Computed values

Task: estimate the r2SCAN result for Ti4C3S in No. 194.
Answer: atomic volume 11.3 Å^3/atom

Task: estimate the r2SCAN result for SrSnO3 in No. 11.
Answer: atomic volume 16.7 Å^3/atom
In experiments on SrSnO3 (Pnma), the volume is 13.13 Å³/atom (diffraction).

Q: What does r2SCAN give for YNi5Ga7 in No. 44?
A: The atomic volume is 13.8 Å^3/atom.

Q: What does r2SCAN+rVV10 give for Ba2NiBi5 in No. 107?
A: The atomic volume is 33.8 Å^3/atom.